LDA gives magnesium zinc selenide (MgZn5Se6) (space group P3m1, No. 156) a volume of 22.5 Å³/atom. r²SCAN predicts that chalcopyrite-type zinc silicon phosphide has a volume of 18.9 Å³/atom. PBEsol predicts that thallium iodide (TlI) (space group Fm-3m, No. 225) has a volume of 40.8 Å³/atom. Experimentally, TlI (Pm-3m) has a volume of 36.99 Å³/atom (diffraction). PET-OMat-S (machine-learned potential) gives cadmium tin telluride (CdSn3Te4) (space group P4/mmm, No. 123) a volume of 31.9 Å³/atom.